Calculated properties

WCu [Cmme] by PET-OMat-S (machine-learned potential) -> formation energy 0.2 eV per atom
rhombohedral ordered CdS0.75Te0.25 [R-3m] by DFT (PBEsol) -> formation energy -0.5 eV per atom
MoPt2-type VPt2 [Immm] by DFT (r2SCAN) -> formation energy -0.6 eV per atom [lab value: formation enthalpy -111.6 kJ/mol, or -0.3856 eV/atom (direct synthesis calorimetry at 1473 K)]
monoclinic N2OSiTi [Cc] by DFT (PBE) -> formation energy -1.7 eV per atom